Within LDA, rocksalt silver monofluoride (under uniaxial strain of -2.4% in the [001] direction) is found to have an average band velocity magnitude at E_F of 2.381 10⁵ m/s, an E_strain of 1.047 meV per atom and a uniaxial stress (+ tensile, − compressive) of -1.121 GPa.
TiAl (titanium aluminide) (#166) was studied in AM05, where its atomic volume equals 16.3 Å^3/atom.
AlSb (aluminum antimonide) (under uniaxial strain of -2.4% in the [110] direction) was studied in PBE+D3(BJ), where its calculated electronic band gap equals 0.99 eV. In the lab, unstrained AlSb (F-43m) shows a band gap of 1.6 eV (300 K).
Within PBEsol, Co3 Ni1 Si4 (#146) (-1.5% (0001) biaxial strain) is found to have a calculated electronic band gap of 0.00 eV.
Within r2SCAN, Al1 B4 Zr1 (#47) (-1% (001) biaxial strain) is found to have a N(E) within ~0.2 eV of E_F of 0.139 states/eV per atom.
Within PET-MAD-S 1.6 (machine-learned potential), HfSiO4 (hafnium orthosilicate) (#12) is found to have an atomic volume of 12.0 Å^3/atom. Measurements on HfSiO4 (I41/amd) find a volume of 10.73 Å³/atom (diffraction).
Within r2SCAN, Co2 Na8 O9 Tl6 (#147) is found to have a maximum atom-resolved spin moment of 2.560 μB.
O6 Pb2 Ru1 Ti1 (#87) was studied in MACE-MPA-0 (machine-learned potential), where its heat of formation equals -1.78 eV/atom.
Within PBE, Hf2Ti2C3N (R-3m) is found to have an a of 3.178 Å, a lattice parameter c of 30.79 Å, a ρ_calc of 9.302 g/cc, an average nearest-neighbor distance of 2.222 Å, a d_min(Hf–first shell) of 2.225 Å and a maximum distance from Hf to its first-shell neighbors of 2.305 Å.
Ag1 Al1 O8 W2 (#15) was studied in PET-MAD-S 1.6 (machine-learned potential) (remark: without LO-TO splitting), where its top zone-centre optical mode equals 879 cm-1.
LiGaO2 (lithium gallium oxide) (#160) was studied in PW91, where its atomic volume equals 11.4 Å^3/atom. When LiGaO2 (Pna21) is measured, the volume is 10.75 Å³/atom (diffraction).
Mg2Zn3O5 (Cm) was studied in rigid-ion Morse (force field), where its polycrystalline shear modulus in the Voigt-Reuss-Hill approximation equals 34.62 GPa and its VRH Young's modulus equals 95.88 GPa.
Bi1 Na1 Y1 (#139) (-3% (001) biaxial strain) was studied in PBE, where its ε_zz (z normal to the (001) plane) equals 1.247 %.
WZ indium(III) phosphide was studied in PBEsol, where its polycrystalline shear modulus in the Voigt-Reuss-Hill approximation equals 31.82 GPa, its VRH Young's modulus equals 82.40 GPa, its stiffness matrix element C11 equals 113.0 GPa, its stiffness matrix element C12 equals 49.29 GPa and its stiffness matrix element C13 equals 36.89 GPa. When InP (F-43m) is measured, the shear modulus is 34.3 GPa (isotropic average of measured elastic constants). When InP (zincblende, F-43m) is measured, the Young's modulus is 92 GPa (single crystal, 300 K, any direction within (111) plane, derived from measured elastic constants, ultrasound velocity).
C1 N1 Nb1 Zr1 (#99) (under uniaxial strain of +1.5% in the [001] direction) was studied in revPBE, where its N(E) within ~0.4 eV of E_F equals 0.385 states/eV per atom.
V2TaCrC4 (C2/m) was studied in r2SCAN, where its net spin moment equals 0.16 μB per atom.
Within PBE, Fe3 Sn2 V3 (#187) (under uniaxial strain of +3% in the [0001] direction) is found to have an a of 5.513 Å, a lattice parameter c of 4.538 Å, a ρ_calc of 7.755 g/cc, an average nearest-neighbor distance of 2.552 Å, a d_min(Fe–first shell) of 2.468 Å and a maximum distance from Fe to its first-shell neighbors of 3.045 Å.
Within WC, B1 In1 P2 (#115) (remark: doubtful: the gap is so narrow that the bands may be crossed or inverted) is found to have a calculated electronic band gap of 0.07 eV.
As1 Sb1 Si2 Te5 (#156) (P3m1 ordered phase, 10% dissimilar pairs) was studied in r2SCAN (remark: doubtful: it includes the strain energy of another functional's geometry), where its heat of formation equals 0.11 eV/atom.
Within PET-MAD-S 1.6+D3(BJ) (machine-learned potential), Al8 S2 Se3 Te3 (#6) is found to have an atomic volume of 26.6 Å^3/atom.
β-tungsten disilicide (+2.4% (0001) biaxial strain) was studied in SevenNet-l3i5 (machine-learned potential) (remark: without LO-TO splitting), where its top zone-centre optical mode equals 359 cm-1. In experiments on WSi2 (I4/mmm), the highest zone-centre phonon is 450 cm⁻¹ (film, Raman scattering).
cubic double perovskite BYNO (+2% (111) biaxial strain) was studied in HSE06@PBE, where its calculated smallest direct gap equals 4.684 eV. As measured, unstrained Ba2YNbO6 (Fm-3m) has a band gap of 3.8 eV (powder, diffuse reflectance).
Within PBEsol, Al3 C5 Nb3 (#194) is found to have a lowest q = 0 optical phonon frequency ν_opt (minus sign if imaginary) of 57.35 cm-1.
Within PBEsol, BaAg2TiSe4 (I222) (-1% biaxial strain in the (010) plane) is found to have an a of 6.548 Å, a unit-cell parameter b of 7.585 Å, a lattice parameter c of 8.303 Å, a ρ_calc of 5.773 g/cc, an average nearest-neighbor distance of 2.551 Å and a d_min(Se–first shell) of 2.398 Å.
A sheet of Br2 Cu1 Li1 (uniaxially strained in-plane by -0.5%, normal to a shortest lattice vector) was studied in MACE-MPA-0 (machine-learned potential), where its E_strain equals 0.061 meV per atom and its in-plane uniaxial stress (+ tensile, − compressive) equals -0.086 N/m.
Ce (Fm-3m) (started as C2/m) was studied in PBEsol (remark: doubtful), where its N(E) within ~0.4 eV of E_F equals 2.974 states/eV per atom.
InLiO (P4/mmm) (-2.25% biaxial strain in the (001) plane) was studied in PBEsol (remark: without LO-TO splitting), where its top zone-centre optical mode equals 376 cm-1.
Within PET-OMat-S (machine-learned potential), S4 Sn1 Zr1 (#115) (pressurized to 2 GPa) is found to have an atomic volume of 21.5 Å^3/atom.
eta carbide (Fe2C) (-1.5% (100) biaxial strain) was studied in BLYP, where its N(E) within ~0.2 eV of E_F equals 0.832 states/eV per atom, its near-E_F spin polarization equals -51.50 % and its maximum atom-resolved spin moment equals 1.492 μB.
Within GFN1-xTB (tight binding), Si7 Sn1 (#146) is found to have an atomic volume of 20.5 Å^3/atom.
trigonal tellurium (#152) was studied in PBE (remark: without LO-TO splitting), where its top zone-centre optical mode equals 130 cm-1. Measurements on it find a highest zone-centre phonon of 142 cm⁻¹ (Raman).
Bi2 Pb1 Te4 (#119) was studied in PET-MAD-S 1.6 (machine-learned potential) (remark: without LO-TO splitting), where its top zone-centre optical mode equals 115 cm-1.